First-principles data

Formula	Symmetry	Case	Theory	Remark	Result	experiment
Zn2InPN4	I-4	-	HSE06 with spin-orbit coupling where it matters, at 300 K	-	density-of-states mass of the electrons in HSE06 0.28 mₑ	-
AgZn₂InTe₄	I4̄2m	-	HSE06 with spin-orbit coupling where it matters, at 300 K	-	density-of-states mass of the holes in HSE06 0.39 mₑ	-
Sc₅Ni₄Si₆	Immm	-	r²SCAN	-	density 4.57 g/cm³; energy above competing phases 5 meV/atom; cohesive energy 5.33 eV/atom; states at Fermi level 0.27 per eV per atom	-
Pd₅GaAl₂	Cmmm	-	r²SCAN	-	density 9.46 g/cm³; energy above competing phases 23 meV/atom; cohesive energy 4.58 eV/atom; states at Fermi level 0.34 per eV per atom	-
columbite-type magnesium metaniobate	-	-	HSE	-	volume 11.3 Å³ per atom	volume = 11.31 Å³/atom (diffraction)
ErNiIn	P-62m	-	GGA-PBEsol	-	volume 18.9 Å³ per atom	-
(110)-oriented HfRhCu₂ surface	I4/mmm	-	r²SCAN	-	surface energy 2.14 J/m²	-
Ca23MgSn4O32	Cmmm	(110) surface	r²SCAN	-	surface energy 0.79 J/m²	-
InSbO₄ (indium antimonate)	Cmmm	-	r²SCAN	-	density 6.76 g/cm³; energy above competing phases 24 meV/atom; cohesive energy 4.42 eV/atom	InSbO4 (monoclinic): density = 6.89 g/cm³
CuPt-ordered GaAlAs₂	R3m	-	r2SCAN+rVV10	-	magnetic moment 0.00 μB per atom	-
URuGa₅	P4/mmm	-	r²SCAN	-	formation energy -0.44 eV per atom	-
(110)-oriented chalcopyrite lithium gallium ditelluride surface	-	-	HSE06, as a correction to r2SCAN+rVV10	-	ionisation energy by HSE06 5.85 eV; electron affinity by HSE06 at the most stable face 3.43 eV	-
(101̄)-oriented Hf₄Co₂In₃Ga₂ surface	P2/m	-	r²SCAN	-	surface energy 1.33 J/m²	-
CoNb₃S₆	P6₃22	-	r²SCAN	-	volume 17.5 Å³ per atom	-
(101̄0)-oriented ScNi₅ surface	P6/mmm	-	r²SCAN	-	surface energy 2.16 J/m²	-
brownmillerite Sr2In2O5	Ima2	neutral O vacancy, O-rich	r²SCAN	-	formation energy 3.40 eV	-
(221)-oriented ThFe₃Al₂ surface	Cmmm	-	r²SCAN	-	surface energy 1.75 J/m²	-
Ca₁₁Al₁₄O₃₂	C2	-	GW (G0W0@r2SCAN)	-	calculated band gap 6.14 eV	-
Cu₆Mn₉O₂₀	P1̄	-	r2SCAN+U	-	volume 10.4 Å³ per atom	-
Mg4In2N	I41/amd	(103) surface	r²SCAN	-	surface energy 0.96 J/m²	-
Pb3CdNb2O9	Cm	-	r²SCAN	-	volume 14.7 Å³ per atom	-
KBiGeTe3	P3m1	-	r²SCAN	-	bulk modulus 32 GPa	-
Sc₃MgAg₄	P4/mmm	-	r²SCAN	-	shear modulus 33 GPa; Young's modulus 87 GPa	-
SrNiF₄	Cmc2₁	-	r²SCAN	-	density 4.61 g/cm³; energy above competing phases 12 meV/atom; cohesive energy 4.90 eV/atom	-
Ba5In2O2	C2/m	(111) surface	r2SCAN+rVV10	-	surface energy 0.48 J/m²	-
zinc blende beryllium polonide	-	-	r2SCAN+rVV10	-	formation energy -0.12 eV per atom	-
Sc₄TiN₅	C2/m	neutral N vacancy (VN), N-rich limit	r²SCAN	-	formation energy 3.97 eV	-
beta-Ca₃Al₂N₄	-	-	r2SCAN+rVV10	-	density 3.23 g/cm³; energy above competing phases -13 meV/atom; cohesive energy 5.09 eV/atom	Ca3Al2N4 (monoclinic, first polymorph): density = 3.097 g/cm³ (single crystal, calculated from X-ray cell)
TmCuW₂O₈	P2/c	-	HSE	4f levels left out	calculated least direct gap 2.56 eV; calculated band gap with spin-orbit coupling 2.36 eV	-
(001)-oriented K₂Zn₃Te₄ surface	Ibam	-	r2SCAN+rVV10	-	surface energy 0.29 J/m²	-
Sc₁₆CrAl₄₇	I4/mmm	-	r²SCAN	the magnetic order is undecided	magnetic moment 0.07 μB per atom	-
ScGe₂ (scandium digermanide)	Cmcm	(131)-oriented surface	r²SCAN	-	work function 4.06 eV	-